Compound; Space group; Case; Method; Remark; Result; expt.
LuO3Y; R-3, no. 148; under an applied pressure of 4.5 GPa; DFT-PBEsol; doubtful; computed minimum direct band gap 4.606 eV; -
CrTe2; -; sheet; DFT-PBEsol; not the ground state; electron work function 5.27 eV; -
CuPtSn2; Pnnm, no. 58; +3% biaxial (001) strain at constant perpendicular cell length; DFT-PBE; doubtful; avg. in-plane stress (+ = tension) 5.560 GPa; -
AlAs2GaIn2P2; Pm, no. 6; +3.6% biaxial (010) strain at constant perpendicular cell length; SevenNet-0 (machine-learned potential); -; "strain energy per atom 25.54 meV per atom; avg. in-plane stress (+ = tension) 4.178 GPa"; -
CsYCdSe3; Cmcm; -2% biaxial strain in the (010) plane; DFT-PBE; -; "longest Cd bond length in the first coordination shell 2.693 angstrom; out-of-plane strain ε_⊥ for the (010) orientation 1.223 %"; -
OsCoSb4; P2/m; -; DFT (LDA); -; V/N 20.1 Å³ per atom; -
AsGa4P2Sb; Amm2, no. 38; -; GFN1-xTB (tight binding); -; "VRH shear modulus G 30.97 GPa; aggregate Young's modulus Y (VRH) 79.74 GPa; ν (Hill average) 0.287; Vickers hardness predicted by an empirical model 4.676 GPa; longitudinal wave speed c_L in a polycrystal 4.759 km s⁻¹; aggregate shear-wave velocity V_S 2.599 km s⁻¹"; -
Al4SSe2Te; P3m1, no. 156; fixed Ga4TeSe2S cell; HSE06@PBE; -; computed minimum direct band gap 1.986 eV; -
silver thioarsenite; C2/c, no. 15; ε_[001] = -3%, uniaxial; DFT (LDA); -; V/N 19.6 Å³ per atom; unstrained Ag3AsS3 (C2/c): volume = 21.45 Å³/atom (diffraction)
boron nitride; -; ultrathin sheet, biaxial in-plane strain ε = +1%; non-SCC DFTB+LJ (tight binding); -; computed minimum direct band gap 3.899 eV; -
CuV2As2O10; P21/c; -; PBE+U; -; V/N 12.7 Å³ per atom; -
AsBaPSn2; P4mm, no. 99; -; DFT-PBEsol; -; formation energy -0.28 eV/atom; -
Cu3Au-type Ir3Pa; -; ε_biax = +1.2% in the (001) plane; r²SCAN+SOC; -; V/N 17.0 Å³ per atom; unstrained Ir3Pa (Pm-3m): volume = 16.57 Å³/atom (diffraction)
Ni2O6PtTe; R3, no. 146; -; MACE-MPA-0 (machine-learned potential); -; "elastic stiffness coefficient c44 58.17 GPa; ν (Hill average) 0.352; longitudinal wave speed c_L in a polycrystal 5.410 km s⁻¹; aggregate shear-wave velocity V_S 2.585 km s⁻¹; elastic Debye temperature θ_D 379.9 K"; -
AgCoTe4; P21/c, no. 14; -; PET-OMat-S (machine-learned potential); -; "VRH shear modulus G 23.74 GPa; aggregate Young's modulus Y (VRH) 62.86 GPa; ν (Hill average) 0.324; longitudinal wave speed c_L in a polycrystal 3.467 km s⁻¹; aggregate shear-wave velocity V_S 1.769 km s⁻¹; elastic Debye temperature θ_D 202.6 K"; -
CGe2Si; P-4m2, no. 115; -; DFT-PBEsol; -; lowest optical phonon frequency at Γ (imaginary shown as negative) 117.5 cm^-1; -